Computed values

When BeZnTe2 (P-4m2, tetragonal) is calculated with r2SCAN, the volume per atom is 26 Å3/atom. When ThNiN2 (Cmcm, orthorhombic) is calculated with r2SCAN, the volume per atom is 14 Å3/atom. We ran r2SCAN+rVV10 on Al2BeCdSe5 (P1, triclinic) and found that its volume per atom is 23 Å3/atom. We ran PBEsol on Os3ReB4 (P-6m2, hexagonal) and found that its volume per atom is 10 Å3/atom. We ran r2SCAN on LuCdO4B (Pnma, orthorhombic) and found that its volume per atom is 12 Å3/atom. We ran r2SCAN on Rh2EuAs2 (I4/mmm, tetragonal) and found that its volume per atom is 19 Å3/atom. When Pb2OS (P4/nmm, tetragonal) is calculated with r2SCAN+rVV10, the volume per atom is 24 Å3/atom. We ran r2SCAN on Cd2ZnTeO6 (P21/c) and found that its volume per atom is 12 Å3/atom. We ran r2SCAN on beta-WP2 and found that its volume per atom is 15 Å3/atom. In the lab, WP2 (Cmc21) shows a volume of 14.64 Å³/atom (diffraction). When Y2GeI2 (R-3m) is calculated with optB86b-vdW, the volume per atom is 32 Å3/atom. When K3Cu4Se4 (P2/m) is calculated with PBE, the volume per atom is 25 Å3/atom. We ran r2SCAN on Li2URh2 (I4/mmm) and found that its volume per atom is 17 Å3/atom. We ran HSE06+D3 on Zn2P2SeS5 (P-1, triclinic) and found that its volume per atom is 19 Å3/atom. We ran r2SCAN on Mg2Sc (P6_3/mmc, hexagonal) and found that its volume per atom is 23 Å3/atom. When TlPtBa (P4/nmm, tetragonal) is calculated with r2SCAN, the volume per atom is 29 Å3/atom. When Sr2NiTiO6 (Fm-3m) is calculated with r2SCAN+U, the volume per atom is 11 Å3/atom. When CaRu2GeN (Cmcm) is calculated with r2SCAN, the volume per atom is 15 Å3/atom. We ran r2SCAN+rVV10 on LuK3I6 (R3, rhombohedral) and found that its volume per atom is 45 Å3/atom. When Ni7Ca3B2 (R-3m, rhombohedral) is calculated with r2SCAN, the volume per atom is 13 Å3/atom. Experimentally, Ni7Ca3B2 (R-3m) has a volume of 13.71 Å³/atom (diffraction). We ran r2SCAN on BaCu4As2 (R-3m) and found that its volume per atom is 18 Å3/atom. When it is measured, the volume is 18.09 Å³/atom (diffraction). When Cd2SrBr6 (R-3, rhombohedral) is calculated with vdW-DF3-opt2, the volume per atom is 31 Å3/atom. When Cu16Hf8Si16H (Cm, monoclinic) (no spin) is calculated with r2SCAN, the volume per atom is 14 Å3/atom. We ran r2SCAN+rVV10 on LiTl2InCl6 (Fm-3m) and found that its volume per atom is 25 Å3/atom. We ran PBE on Ir3Th (Pm-3m, cubic) and found that its volume per atom is 18 Å3/atom. We ran r2SCAN+rVV10 on BaSrPt2 (Pmmn) and found that its volume per atom is 27 Å3/atom. We ran r2SCAN+rVV10 on 2H-InAgO2 and found that its volume per atom is 15 Å3/atom. Experimentally, InAgO2 (R-3m) has a volume of 14.63 Å³/atom (diffraction). When beta-SnSe (Cmcm) is calculated with r2SCAN+rVV10, the volume per atom is 26 Å3/atom. Measurements on SnSe (Fm-3m) find a volume of 27.27 Å³/atom (diffraction). When Li3NaSiO4 (P1, triclinic) is calculated with r2SCAN, the volume per atom is 10 Å3/atom. In the lab, Li3NaSiO4 (I41/a) shows a volume of 10.20 Å³/atom (293 K, diffraction). We ran r2SCAN on ScLiO2 (R-3m, rhombohedral) and found that its volume per atom is 10 Å3/atom. We ran r2SCAN on Mg2CuO2F (R-3m, rhombohedral) and found that its volume per atom is 12 Å3/atom. When Mg3V2O8 (R-3m) is calculated with r2SCAN, the volume per atom is 11 Å3/atom. When MgHfN2 (R-3m) is calculated with r2SCAN+rVV10, the volume per atom is 11 Å3/atom.